1. MnAl<sub>2</sub>O<sub>4</sub> spinel: r2SCAN+U, Reuss's bound at 300 K Reuss bulk modulus at 300 K by r2SCAN+U 193.4 GPa [expt.: bulk modulus 200 GPa (single crystal, Brillouin scattering)]
2. Mn2SiO4 (space group Pnma): r2SCAN+U, Reuss's bound at 300 K Reuss bulk modulus at 300 K by r2SCAN+U 121.2 GPa [expt.: bulk modulus 128.9 GPa (300 K, adiabatic, isotropic average)]
3. MgMnF<sub>6</sub> (space group R-3, rhombohedral): r2SCAN+U, Reuss's bound at 300 K Reuss bulk modulus at 300 K by r2SCAN+U 24.0 GPa
4. double perovskite Ba<sub>2</sub>NiMoO<sub>6</sub> (space group Fm-3m, cubic): r2SCAN+U, Reuss's bound at 300 K Reuss bulk modulus at 300 K by r2SCAN+U 136.0 GPa